With DFT-r2SCAN, we obtain for CsRu2Sb2 [I4/mmm, #139] a calculated energy gap of 0.00 eV.

Calculations on rubidium selenide [Pnma, #62] (temperature: 300) with Boltzmann equation in r2SCAN yield a mean κ_lat at T = 300 K obtained by solving the phonon Boltzmann equation with r2SCAN force constants of 0.49 W/(m·K).

With r2SCAN+rVV10, we obtain for KIn2S3 [P-3m1, #164] a crystallographic density Dx of 4.38 g cm⁻³, an E_compound − E_competing phases of 60 meV/atom, an energy of cohesion of 3.52 eV/atom and a DOS(EF) of 0.20 per eV per atom.

Calculations on LuCoAl5 [P4/mmm, #123] with DFT-r2SCAN yield a crystallographic density Dx of 5.31 g cm⁻³, an E_compound − E_competing phases of -6 meV/atom, an energy of cohesion of 4.32 eV/atom and a DOS(EF) of 0.27 per eV per atom.

With r2SCAN+rVV10, from the optical spectrum, we obtain for Sr2NbO4 [I4/mmm, #139] a Drude plasma frequency of 3.00 eV.

With HSE06+D3, we obtain for MoTeBr [P-1] a calculated energy gap of 1.13 eV.

With DFT-r2SCAN, we obtain for PaPtCd [P-62m, #189] a current spin polarization (I_maj − I_min)/(I_maj + I_min) of 0.0 %, a minimum plasma frequency over all directions of 1.56 eV, a highest Drude plasma frequency along any direction of 3.31 eV, a resistivity–MFP product of 25.6 10⁻¹⁶ Ω m², a resistivity times electron mean free path along the axis where the product is smallest of 11.9 10⁻¹⁶ Ω m² and a highest ρλ among the transport axes of 60.1 10⁻¹⁶ Ω m².

With DFT-r2SCAN, we obtain for LaMgRh2 [Fm-3m] a magnetic moment of 0.00 μB per atom.

Calculations on KNaAg2Cl4 [Cmmm, #65] with DFT-r2SCAN yield a high-frequency dielectric constant of 3.39, a wavenumber of the softest optical phonon of -67 cm^-1 and a highest optical phonon frequency for q → 0 including the nonanalytic term of 252 cm^-1.

With DFT-r2SCAN, we obtain for Hg3As2O6 [P-31m, #162] an average volume per atom of 19.3 Å³/atom.

With anisotropic Eliashberg theory in PBEsol, we obtain for PdAs2 [Pa-3] an anisotropic Eliashberg Tc of 0.0 K.

With DFT-HSE06, we obtain for 3R β-indium(III) selenide a calculated min. direct gap of 1.01 eV. In the lab, it shows a smallest direct gap of 1.16 eV (β, in the basal plane, 300 K, E perpendicular to c, absorption).

With r2SCAN+rVV10, we obtain for Cu2HgSe2 [P-4m2, #115] a magnetic moment of 0.00 μB per atom.

With DFT-r2SCAN, we obtain for CaThGa4 [P6/mmm] a r2SCAN electron-phonon resistivity at 300 K in the lowest-resistivity direction of 44.70 μΩ·cm, a resistivity anisotropy ρ_max/ρ_min (r2SCAN) of 1.81, an electrical resistivity due to phonon scattering at 77 K, calculated with Ziman's formula and the r2SCAN functional of 11.01 μΩ·cm, a r2SCAN phonon-limited TCR at 300 K of 0.345 % per K, a r2SCAN Drude scattering time τ at 300 K of 8.1 fs and a r2SCAN plasma frequency of 3.40 eV.

With DFT-r2SCAN, we obtain for bromine pentafluoride [I4, #79] a formation energy of -0.98 eV/atom.

With r2SCAN, harmonic, we obtain for double perovskite LiLa2SbO6 (element: Sb) a one-dimensional root-mean-square displacement of antimony at 298 K from r2SCAN of 0.061 Å.

With DD-r2SCANH with spin-orbit coupling, we obtain for TcSeS [F-43m] an excess of the smallest direct bandgap over the fundamental bandgap at the DD-r2SCANH level of 0.33 eV.

Calculations on KNa2Au3P2 [R-3m, #166] with optB86b-vdW yield a crystallographic density Dx of 6.61 g cm⁻³ and an E_compound − E_competing phases of -3 meV/atom.

With DFT-PBEsol, we obtain for LiUO2(BO3) [P1, #1] a high-frequency dielectric constant of 4.08, a lowest zone-center optical phonon frequency of 139 cm^-1, a highest optical phonon frequency for q → 0 including the nonanalytic term of 1415 cm^-1, a combined spectral width of the hyperbolic regions of 534 cm^-1 and a wavenumber of the lowest infrared-active vibration of 173 cm^-1.

Calculations on BaAg2S2 [P-3m1, #164] with DFT-r2SCAN yield a mh* along the heaviest direction of 1.29 m0, a splitting between the top two valence bands at the VBM of 0.00 eV, a minimum energy separation to the next conduction band for states near the CBM of 1.62 eV and a smallest energy separation to the next band among states near the valence band maximum of 0.00 eV.

Calculations on RbY2H6 [I4/mmm, #139] with DFT-r2SCAN yield an average volume per atom of 14.4 Å³/atom.

With DFT-HSE06, we obtain for lithium iodide [P63mc, #186] a calculated min. direct gap of 5.48 eV and a calculated band gap with SOC of 5.12 eV. When LiI (P63mc) is measured, the optical gap is 6.12 eV (film, exciton spectrum).

Calculations on RbKSe [P-62m, #189] with r2SCAN+rVV10 yield an average volume per atom of 36.1 Å³/atom.

Calculations on Nb2O5 [Pmmn] (no spin) with r2SCAN+rVV10 yield a formation energy of -2.90 eV/atom. When Nb2O5 (phase not stated) is measured, the formation enthalpy is -1901.6 kJ/mol (298 K).